DFT results

With TPSS, we obtain for Hf$_{2}$SnGeO$_{8}$ (Pmmn, orthorhombic) (remark: doubtful: it includes the strain energy of another functional's geometry) a ΔH$_{f}$ of -2.59 eV atom⁻¹.
With WC, we obtain for Ag$_{2}$HgSiS$_{4}$ (Pmn2$_{1}$, orthorhombic) (-4.5% biaxial strain parallel to (001)) a calculated minimum direct band gap of 0.428 eV.
With r2SCAN+SOC, we obtain for pyrochlore lead metastannate (pressure: 6 GPa) a N(E) within ~0.4 eV of E$_{F}$ of 0.498 states/eV per atom.
Measurements on unstrained Nb3B4 (Immm) find a volume of 10.97 Å³/atom (diffraction). With r2SCAN meta-GGA, we obtain for Nb$_{3}$B$_{4}$ (Immm, orthorhombic) (+2.4% biaxial strain parallel to (010)) a mean atomic volume of 10.8 Å3/atom.
Calculations on ZnSiO3 (Amm2) with GW (G0W0 from HSE06) yield a calculated band gap of 6.21 eV.
With HSE06 hybrid DFT, we obtain for Hg4SSeTe6Zn4 (#1) (+2.4% biaxial strain in the (001) plane) a calculated band gap of 0.51 eV.
In experiments on V3B4 (Immm), a = 2.982, b = 3.06, c = 13.225 Å (295 K, diffraction, on the paper's own axes) and the density is 5.5 g/cm³ (specific gravity). Calculations on V$_{3}$B$_{4}$ (Immm, orthorhombic) with r2SCAN meta-GGA yield an a of 2.970 Å, a unit cell dimension b of 3.029 Å, a unit-cell parameter c of 13.16 Å, a mass density of 5.500 g/cm^3, an average nearest-neighbor distance ⟨d$_{NN}$⟩ of 1.952 Å and a shortest V–neighbor distance in the first coordination shell of 2.207 Å.
Calculations on W$_{3}$TiSe$_{8}$ (P$\bar{6}$m2, hexagonal) with rev-vdW-DF2 yield a ΔH$_{f}$ of -0.66 eV atom⁻¹.
With PET-MAD-S 1.6 (machine-learned potential), we obtain for CaAlF$_{6}$ (Fm$\bar{3}$m, cubic) an isotropic shear modulus μ (Hill approximation) of 22.76 GPa, a modulus of elasticity (Hill average) of 61.11 GPa, an elastic constant C$_{11}$ of 160.1 GPa, an elastic constant C$_{12}$ of 16.87 GPa, an elastic constant C$_{44}$ of 7.83 GPa and an isotropic Poisson ratio (VRH) of 0.342.
With PET-OMAD-S (machine-learned potential), we obtain for Mo$_{4}$Se$_{3}$ (R$\bar{3}$m, rhombohedral) a lowest zone-centre optic mode frequency (negative when imaginary) of -39.46 cm-1.
Calculations on WMo$_{3}$S$_{6}$Se$_{2}$ (Imm2, orthorhombic) with SevenNet-0+D3(BJ) (machine-learned potential) yield a compression modulus of 58 GPa.
With DFT (PBE), we obtain for Dy$_{5}$Mn$_{9}$As$_{7}$ (P$\bar{6}$, hexagonal) a ΔH$_{f}$ of -0.62 eV atom⁻¹.
Calculations on Fe$_{3}$CoNi$_{12}$ (P4/mmm, tetragonal) with r2SCAN meta-GGA yield a N(E) within ~0.4 eV of E$_{F}$ of 0.730 states/eV per atom, a spin polarisation of the electronic states near the Fermi level of -61.85 %, an isotropic shear modulus μ (Hill approximation) of 104.1 GPa, a modulus of elasticity (Hill average) of 268.6 GPa, an elastic constant C$_{11}$ of 292.0 GPa and an elastic constant C$_{12}$ of 184.5 GPa.
Calculations on C$_{8}$H$_{18}$N$_{2}$O$_{4}$ (C2/m, monoclinic) (pressure: 1 GPa) with GLLB-SC yield a calculated minimum direct band gap of 7.946 eV.
With DFT (PBEsol), we obtain for Rb$_{2}$Sn$_{2}$O$_{3}$ (R$\bar{3}$m, rhombohedral) (shear strain of +1.2% between the [1$\bar{1}$00] and [0001] directions) (remark: doubtful) a mean electronic dielectric constant ε$_{∞}$ of 5.248 and a directionally averaged long-wavelength refractive index of 2.291.
Calculations on SrRu$_{2}$O$_{6}$ (P$\bar{3}$1m, trigonal) with MACE-MPA-0 (machine-learned potential) yield a ΔH$_{f}$ of -1.60 eV atom⁻¹.
In experiments on KAlSiO4 (kaliophilite (synthetic)), the density is 2.641 g/cm³ (298 K). Calculations on KAlSiO4 (I-4) with HSE06 hybrid DFT yield an a of 5.338 Å, a unit-cell parameter c of 7.619 Å, a mass density of 2.419 g/cm^3, an average nearest-neighbor distance ⟨d$_{NN}$⟩ of 1.806 Å, a shortest K–neighbor distance in the first coordination shell of 2.813 Å and a maximum distance from K to its first-shell neighbors of 2.813 Å.
Calculations on I6NaTa (#12) (+2% biaxial strain in the (010) plane) with HSE06+D3 yield a maximum distance from Na to its first-shell neighbors of 3.498 Å and a lattice strain perpendicular to the (010) planes of -0.982 %.
Calculations on LuGd$_{3}$Mn$_{2}$Ga$_{6}$ (C2/m, monoclinic) with PBE+U yield a ΔH$_{f}$ of -0.45 eV atom⁻¹.
With BEEF-vdW, we obtain for Mn$_{4}$Pt$_{2}$CuAg (C222, orthorhombic) (remark: doubtful: it includes the strain energy of another functional's geometry) a ΔH$_{f}$ of -0.19 eV atom⁻¹.
With rVV10, we obtain for InAlTeSe$_{2}$ (Cm, monoclinic) (at the lattice parameters of InAlTeS$_{2}$) an orientationally averaged effective hole mass (harmonic average) of 0.508 mₑ.
With SevenNet-l3i5 (machine-learned potential), we obtain for MgHg$_{2}$Zn$_{3}$Te$_{6}$ (P3m1, trigonal) a compression modulus of 37 GPa.
With DFT (PBEsol), we obtain for NiPt$_{3}$Te$_{4}$ (Fmmm, orthorhombic) (+3% biaxial strain parallel to (001)) a N(E) within ~0.2 eV of E$_{F}$ of 0.165 states/eV per atom, a strain energy per atom of 13.38 meV per atom and an average in-plane stress (tensile positive) of 2.864 GPa.
Calculations on CuCd$_{2}$GaS$_{4}$ (Pmn2$_{1}$, orthorhombic) with HSE06 hybrid DFT yield a calculated minimum direct band gap of 1.980 eV and a median photon energy hν for optical transitions of 6.916 eV.